Calculated properties

Task: estimate the DFT (PBE) result for cubic Lu4Rh7Ge6 (Im-3m).
Answer: volume per atom 17 Å^3/atom
When it is measured, the volume is 16.48 Å³/atom (diffraction).

Q: What does DFT (r2SCAN) give for CaAuSb (P63/mmc)?
A: The volume per atom is 26 Å^3/atom.
As measured, it has a volume of 23.85 Å³/atom (diffraction).

Task: estimate the DFT (r2SCAN) result for orthorhombic LuNi2RhB2 (Imma).
Answer: volume per atom 11 Å^3/atom

Q: What does r²SCAN+rVV10 give for tetragonal CsCrBr2Cl (P4/mmm)?
A: The volume per atom is 28 Å^3/atom.

Q: What does DFT (r2SCAN) give for Ag2BiTaO6 (R-3)?
A: The volume per atom is 13 Å^3/atom.

Q: What does r²SCAN+rVV10 give for U2CoBiSb3 (P-4m2)?
A: The volume per atom is 25 Å^3/atom.

Task: estimate the r²SCAN+rVV10 result for LiSr2Mg2N3 (P63/mmc).
Answer: volume per atom 14 Å^3/atom

Q: What does DFT (r2SCAN) give for FePO4 (C222)?
A: The volume per atom is 25 Å^3/atom.
When FePO4 (P3121) is measured, the volume is 13.66 Å³/atom (293 K, diffraction).

Task: estimate the DFT (r2SCAN) result for ScVRe (Imma).
Answer: volume per atom 17 Å^3/atom

Task: estimate the r²SCAN+D4 result for rhombohedral ScSbTe3 (R3m).
Answer: volume per atom 31 Å^3/atom

Task: estimate the r²SCAN+U result for K2Ba2V3F12 (R-3).
Answer: volume per atom 16 Å^3/atom

Q: What does DFT (r2SCAN) give for monoclinic Ca3AgRuO6 (C2)?
A: The volume per atom is 14 Å^3/atom.

Task: estimate the r²SCAN+U result for orthorhombic Ag4U3O10 (Cmmm).
Answer: volume per atom 16 Å^3/atom

Task: estimate the DFT (r2SCAN) result for CdFeO3 (Cm).
Answer: volume per atom 10 Å^3/atom

Task: estimate the HSEsol result for hexagonal RbNa2Be3Sb3 (P-62m).
Answer: volume per atom 25 Å^3/atom

Task: estimate the DFT (r2SCAN) result for La5NiPb3 (P63/mcm).
Answer: volume per atom 32 Å^3/atom

Q: What does DFT (r2SCAN) give for PdCu4 (P42/m)?
A: The volume per atom is 12 Å^3/atom.
When PdCu4 (P42/m) is measured, the volume is 12.44 Å³/atom (diffraction).

Q: What does DFT (r2SCAN) give for rhombohedral La2MgTiO6 (R-3)?
A: The volume per atom is 12 Å^3/atom.
Experiment gives La2MgTiO6 (P21/c) a volume of 12.10 Å³/atom (diffraction).

Q: What does DFT (r2SCAN) give for cubic La2AlCrO6 (Fm-3m)?
A: The volume per atom is 11 Å^3/atom.

Q: What does r²SCAN+D4 give for AuOBr (Cmme)?
A: The volume per atom is 25 Å^3/atom.

Q: What does DFT (r2SCAN) give for triclinic KHP2O6 (P1)?
A: The volume per atom is 14 Å^3/atom.

Q: What does r²SCAN+rVV10 give for HfMoI7 (C2/m)?
A: The volume per atom is 38 Å^3/atom.

Q: What does DFT (r2SCAN) give for CuMn2F6 (C2/m)?
A: The volume per atom is 12 Å^3/atom.

Task: estimate the r²SCANh result for tetragonal Ba4BiO2Br (P4mm).
Answer: volume per atom 32 Å^3/atom